First-principles data

Compound  Symmetry  System  Method  Remark  Result  experiment
rock-salt CdTe  Fm-3m  -3% biaxial strain in the (001) plane  PBE+D3(BJ)  -  average volume per atom 26.2 Å^3/atom  unstrained CdTe (F-43m): volume 34.01 Å³/atom (diffraction)
La₂ScAlO₆  P4/mmm, tetragonal  -  GGA-PBE  -  computed direct gap Eg,dir 2.927 eV  -
BeCdSeTe  P3m1, trigonal  -  GGA-PBEsol  -  mass density 5.450 g/cm³; ⟨dNN⟩ 2.380 Å; length of lattice vector a 4.106 Å; c lattice constant 6.844 Å; avg. NN distance at the Be site (4 neighbors) 2.423 Å  -
LuAu2In  Fm-3m  -  r²SCAN  -  DOS near EF (about ±0.2 eV) 0.387 states/eV per atom; average Fermi velocity 9.432 10⁵ m/s  -
LiInSe2  P4/mmm  -  GGA-PBEsol  doubtful: it includes the strain energy of another functional's geometry  ΔE relative to Pna21 113.0 meV atom⁻¹  -
LiAsO₃  R3̄c, rhombohedral  +1.5% (0001) biaxial strain  GGA-PBEsol  -  length of lattice vector a 5.192 Å; c lattice constant 14.52 Å; mass density 3.817 g/cm³; ⟨dNN⟩ 1.762 Å; minimum distance from Li to its nearest neighbors 2.138 Å; largest Li–ligand distance in the first coordination shell 2.138 Å  unstrained LiAsO3 (C2/c): density 3.66 g/cm³ (single crystal, pycnometry)
Sr₂HfMnO₆  P4/mmm, tetragonal  +4.5% uniaxial deformation along [100], cell otherwise fixed  GGA-PBEsol  not the ground state  computed energy gap 0.00 eV  -
In₂AlSb₃  C222₁, orthorhombic  -  PET-OMat-S (machine-learned potential)  -  average volume per atom 34.2 Å^3/atom  -
Pt₈Ge₃Si₅  Pm, monoclinic  -0.5% (001) biaxial strain  PET-MAD-S 1.6 (machine-learned potential)  -  average volume per atom 15.6 Å^3/atom  -
BO₂N  -  two-dimensional (2D) nanosheet, -0.5% in-plane uniaxial strain perpendicular to the shortest lattice vector  rev-vdW-DF2  -  computed direct gap Eg,dir 0.341 eV  -
MoO₃  Cmcm, orthorhombic  +1% (010) biaxial strain  rev-vdW-DF2  -  largest Mo–ligand distance in the first coordination shell 1.679 Å; out-of-plane strain normal to (010) -1.318 %  -
GePtS2Se2  P2/m  -  rVV10  doubtful: the gap is so narrow that the bands may be inverted  CBM effective mass 0.13 m_0  -